{"formula": "cubic boron arsenide", "sg": "F-43m", "xc": "GGA-PBEsol", "remark": "without LO-TO splitting", "highest zone-center phonon [cm-1]": 695, "lab value": "highest zone-centre phonon 698 cm⁻¹ (zinc blende, single crystal, 294 K, Raman spectroscopy)"}
{"formula": "hcp aluminum", "xc": "GGA-PBEsol", "remark": "without LO-TO splitting", "highest zone-center phonon [cm-1]": 321}
{"formula": "LiSbTe2", "sg": "P-3m1", "case": "-3% uniaxial deformation along [0001], cell otherwise fixed", "xc": "GGA-PBEsol", "remark": "without LO-TO splitting", "highest zone-center phonon [cm-1]": 267}
{"formula": "Pb2ScSbS6", "sg": "Fm-3m", "xc": "PET-MAD-S 1.6 (machine-learned potential)", "remark": "without LO-TO splitting", "highest zone-center phonon [cm-1]": 423}
{"formula": "Al2Nb", "sg": "I4/mmm", "case": "pressure: 6 GPa", "xc": "GGA-PBEsol", "remark": "without LO-TO splitting", "highest zone-center phonon [cm-1]": 352}
{"formula": "Cu2AgSn", "sg": "Fm-3m", "xc": "GGA-PBEsol", "remark": "without LO-TO splitting", "highest zone-center phonon [cm-1]": 165}
{"formula": "Cu5Co9", "sg": "P3m1", "xc": "EAM (force field)", "remark": "without LO-TO splitting", "highest zone-center phonon [cm-1]": 306}
{"formula": "Hf2Pt2S7Se", "sg": "Cm", "xc": "PET-MAD-S 1.6 (machine-learned potential)", "remark": "without LO-TO splitting", "highest zone-center phonon [cm-1]": 336}
{"formula": "B2 ScAl", "sg": "Pm-3m", "xc": "GGA-PBEsol", "remark": "without LO-TO splitting", "highest zone-center phonon [cm-1]": 290}
{"formula": "Co12FeMn3", "sg": "P4/mmm", "xc": "MEAM (force field)", "remark": "without LO-TO splitting", "highest zone-center phonon [cm-1]": 275}
{"formula": "In2AlAs2Sb", "sg": "P3m1", "case": "-2.4% biaxial strain in the (0001) plane, other dimensions held", "xc": "MACE-MPA-0 (machine-learned potential)", "remark": "without LO-TO splitting", "highest zone-center phonon [cm-1]": 335}
{"formula": "zinc-blende gallium arsenide", "sg": "F-43m", "case": "-3% uniaxial deformation along [001], cell otherwise fixed", "xc": "MACE-MPA-0 (machine-learned potential)", "remark": "without LO-TO splitting", "highest zone-center phonon [cm-1]": 258, "lab value": "unstrained GaAs (F-43m): highest zone-centre phonon 267.5 cm⁻¹ (zone-centre TO phonon)"}
{"formula": "SnSi3", "sg": "P-4m2", "xc": "r²SCAN", "remark": "without LO-TO splitting", "highest zone-center phonon [cm-1]": 458}
{"formula": "beta1-AlCu3", "xc": "DFT-LDA", "remark": "without LO-TO splitting", "highest zone-center phonon [cm-1]": 305}
{"formula": "Al2NP", "sg": "P3m1", "xc": "GGA-PBEsol", "remark": "without LO-TO splitting", "highest zone-center phonon [cm-1]": 644}
{"formula": "AlGa4P5", "sg": "R3m", "xc": "GGA-PBEsol", "remark": "without LO-TO splitting", "highest zone-center phonon [cm-1]": 450}
{"formula": "RuTa3C2", "sg": "P6_3/mmc", "xc": "MACE-MPA-0 (machine-learned potential)", "remark": "without LO-TO splitting", "highest zone-center phonon [cm-1]": 548}
{"formula": "Pb2ZrTiO6 (PZT 50/50)", "sg": "I4/m", "xc": "GGA-PBE", "remark": "without LO-TO splitting", "highest zone-center phonon [cm-1]": 763}
{"formula": "NbP (niobium phosphide)", "sg": "I4_1md", "case": "pressure: 2.5 GPa", "xc": "MACE-MPA-0 (machine-learned potential)", "remark": "without LO-TO splitting", "highest zone-center phonon [cm-1]": 289, "lab value": "NbP (non-centrosymmetric body-centred tetragonal (NbAs type), I41md) at ambient pressure: highest zone-centre phonon 389.2 cm⁻¹ (single crystal, 300 K, polarized micro-Raman)"}
{"formula": "ZnSiSe3", "sg": "R3c", "xc": "GGA-PBE", "remark": "without LO-TO splitting", "highest zone-center phonon [cm-1]": 330}
{"formula": "HfSeTe", "case": "sheet", "xc": "DFT-LDA", "remark": "without LO-TO splitting", "highest zone-center phonon [cm-1]": 214}
{"formula": "Ruddlesden-Popper strontium orthotitanate", "sg": "I4/mmm", "case": "pressure: 10 GPa", "xc": "GGA-PBEsol", "remark": "without LO-TO splitting", "highest zone-center phonon [cm-1]": 628, "lab value": "Sr2TiO4 (I4/mmm) at ambient pressure: highest zone-centre phonon 578 cm⁻¹ (powder, Raman)"}
{"formula": "niobium iron antimonide half-Heusler", "xc": "r²SCAN", "remark": "without LO-TO splitting", "highest zone-center phonon [cm-1]": 266}
{"formula": "TaCoN2", "sg": "P-6m2", "xc": "PET-OMat-S (machine-learned potential)", "remark": "without LO-TO splitting", "highest zone-center phonon [cm-1]": 612}